TM run on In4Cu3Ni5 (#156), under an applied pressure of 4 GPa finished: density of states N(E) averaged over approximately EF ± 0.4 eV = 0.547 states/eV per atom
r2SCAN meta-GGA run on Mn2Ge (#194), treated as non-magnetic finished: density of states N(E) averaged over approximately EF ± 0.4 eV = 1.773 states/eV per atom
r2SCAN+rVV10 run on Ga2MnSbO8 (#65) finished: density of states N(E) averaged over approximately EF ± 0.4 eV = 0.267 states/eV per atom, spin polarization near EF = 73.48 %, maximum local spin moment = 2.651 μB
r2SCAN meta-GGA run on Ag3RuNb2 (#194) finished: density of states N(E) averaged over approximately EF ± 0.4 eV = 0.993 states/eV per atom, modulus of rigidity (Hill average) = 41.58 GPa, E_Hill = 115.0 GPa, C11 = 252.0 GPa, C12 = 191.7 GPa, C13 = 96.27 GPa
r2SCAN meta-GGA run on RhMn3 (#115) finished: density of states N(E) averaged over approximately EF ± 0.4 eV = 0.589 states/eV per atom, maximum local spin moment = 3.866 μB; vs observed: RhMn3 (Pm-3m): ordered moment = 3.6 μB (for Mn, 77 K, neutron powder diffraction)
GAM run on GaCu2AuS4 (#40) finished: density of states N(E) averaged over approximately EF ± 0.4 eV = 0.601 states/eV per atom
r2SCAN meta-GGA run on Mn2IrCo2CuAl2 (I222) finished: density of states N(E) averaged over approximately EF ± 0.4 eV = 0.371 states/eV per atom, spin polarization near EF = 13.92 %, maximum local spin moment = 3.424 μB
SOGGA run on Sn2AuCuCa (#13) finished: density of states N(E) averaged over approximately EF ± 0.4 eV = 0.389 states/eV per atom
WC+SOC run on InNiZr4 (#124), under an applied pressure of 6 GPa finished: density of states N(E) averaged over approximately EF ± 0.4 eV = 1.326 states/eV per atom
DFT (PBEsol) run on ordered Mn8Sn0.5Ge0.5 (#12), uniaxial strain ∥ [010]: +1.2% (remark: doubtful: the average over energy may be far from the value at the Fermi level itself, and can even change the other way) finished: density of states N(E) averaged over approximately EF ± 0.4 eV = 1.208 states/eV per atom
r2SCAN meta-GGA run on HgZn2Co3Zr3 (#38), -3% equibiaxial strain in (001) finished: density of states N(E) averaged over approximately EF ± 0.4 eV = 0.674 states/eV per atom, spin polarization near EF = -11.32 %, maximum local spin moment = 1.536 μB
DFT (PBEsol) run on IrCoNi2Al4 (Fmmm) finished: density of states N(E) averaged over approximately EF ± 0.4 eV = 0.490 states/eV per atom, ΔE vs. Pmm2 order = 2.333 meV per atom
DFT (PBEsol) run on Ge5Si4C3 (Pm), +3.6% shear strain between [001] and [010] finished: density of states N(E) averaged over approximately EF ± 0.4 eV = 0.117 states/eV per atom, total energy per atom referenced to zero strain = 4.225 meV per atom, shear stress = 2.295 GPa
MGGAC run on Hf3ZrS5Te3 (P3m1) finished: density of states N(E) averaged over approximately EF ± 0.4 eV = 0.181 states/eV per atom
r2SCAN meta-GGA run on Cd7Ir3 (#229), -1% equibiaxial strain in (111) finished: density of states N(E) averaged over approximately EF ± 0.4 eV = 0.469 states/eV per atom, total energy per atom referenced to zero strain = 1.323 meV per atom, direction-averaged in-plane stress σip (positive for tension) = -0.855 GPa
optB88-vdW run on La6As2SbBi3 (#12), +2% equibiaxial strain in (010) finished: density of states N(E) averaged over approximately EF ± 0.4 eV = 0.227 states/eV per atom
LDA (VWN) run on GaU (#187) finished: density of states N(E) averaged over approximately EF ± 0.4 eV = 1.975 states/eV per atom
rev-vdW-DF2 run on Cr3CP (#63), ferromagnetic finished: density of states N(E) averaged over approximately EF ± 0.4 eV = 1.032 states/eV per atom, spin polarization near EF = -0.38 %, maximum local spin moment = 0.305 μB
mTASK run on Al3Rh6Y2B (#187) finished: density of states N(E) averaged over approximately EF ± 0.4 eV = 0.360 states/eV per atom
DFT-LDA run on IrRuLaAsP (#21) finished: density of states N(E) averaged over approximately EF ± 0.4 eV = 0.523 states/eV per atom
r2SCAN meta-GGA run on CoIrZr2 (#166) finished: density of states N(E) averaged over approximately EF ± 0.4 eV = 0.501 states/eV per atom, modulus of rigidity (Hill average) = 61.32 GPa, E_Hill = 164.2 GPa, C11 = 254.3 GPa, C12 = 129.6 GPa, C13 = 125.3 GPa
DFT (PBEsol) run on Au3AgPd20 (#139), uniaxial strain ∥ [110]: +0.8% finished: density of states N(E) averaged over approximately EF ± 0.4 eV = 1.452 states/eV per atom, total energy per atom referenced to zero strain = 0.231 meV per atom, σ_uniaxial (tensile > 0) = 0.607 GPa
HSE06 hybrid DFT run on Au6TiY (#1), P1 atomic arrangement with 67% mixed pairs finished: density of states N(E) averaged over approximately EF ± 0.4 eV = 0.396 states/eV per atom
TM run on Sn2Ag2Ca3As4 (#164), constrained to the Ca3Ag2Sn2P4 lattice finished: density of states N(E) averaged over approximately EF ± 0.4 eV = 0.171 states/eV per atom